Computed values

DFT-PBEsol predicts that a neutral scandium vacancy defect in Ca₂Sc₂Sb₂P in I4/mmm (calculated in a cell of 35 atoms) has a density of states within about 0.4 eV of the Fermi level of 0.449 states/eV per atom.
HISS predicts that a Rb₂CuAuCl₂Br₄(100) slab in I4/mmm (7.4 Å slab) has an ionization energy of 7.0 eV.
DFT-PBEsol gives Al₄In₃GaN₈ in Cm (remark: doubtful: it relaxed to a cell whose proportions differ from the given one's by over 8%) an energy of formation of -0.8 eV/atom.
PET-OMat-S (machine-learned potential) predicts that Ca₃Al₂Ge₄ in C2/m has a bulk modulus of 48 GPa.
DFT-PBEsol gives AuCu2 in I4/mmm an energy of formation of 0.0 eV/atom.
HSE12 gives a Mn₂Ag₂AsS₆(110) slab in C2/m (5.1 Å slab) (remark: not the ground state) a largest spin moment on one atom of 4.037 μB.
WC predicts that Pb2Sn4TeSSe4 in Cmmm (remark: doubtful: it includes the strain energy of another functional's geometry) has an energy of mixing from PbSn2SSe2 and PbSn2TeSe2 in the I4/mmm structure of 11.93 meV/atom.
optB88-vdW gives the (010) surface of ScWN3 in P21/m (5.2 Å film) (remark: doubtful: it includes the strain energy of another functional's geometry) a surface energy of 1.7 J/m2.
DFT-PBEsol predicts that a neutral Se vacancy (site 3 of 8) in SnGeSe2 in Cm (48-atom cell, from the pure elements) (remark: doubtful: it relaxed to a cell whose proportions differ from the given one's by over 8%) has a defect formation energy of 2.2 eV.
HSE03 predicts that an ordered PbS₀.₅Se₀.₅(001) slab in P4/nmm (12.3 Å slab) has a calculated smallest direct gap of 1.441 eV. Measurements on bulk PbS0.5Se0.5 (alloy, Fm-3m) find a band gap of 0.33 eV (300 K).
GAM predicts that Cs₃CdBr₅ in I4/mcm has a calculated widest gap near the Fermi level of 2.717 eV and a calculated gap between filled and empty levels of 2.717 eV.
LAK gives a neutral nitrogen interstitial in SrMg₈Zn₄ in I4/mmm (calculated in a cell of 52 atoms) a density of states within about 0.4 eV of the Fermi level of 0.355 states/eV per atom.
N12-SX predicts that a Sc₃AuO₆(100) slab in P-1 (12.7 Å slab) has a calculated band gap of 3.9 eV.
mBEEF predicts that a zinc-on-tungsten substitution in barium tungstate (BaWO₄) in C2/c (1 out of 4) (remark: doubtful) has a calculated widest gap near the Fermi level of 3.046 eV.
DFT (r2SCAN) predicts that HfSeTe in F-43m has a volume of 29 Å³/atom.
DFT-PBEsol gives a thin film exposing the (100) face of HfZrTa₂Si₂ (slab thickness of about 8 Å) a density of states within about 0.2 eV of the Fermi level of 1.010 states/eV per atom.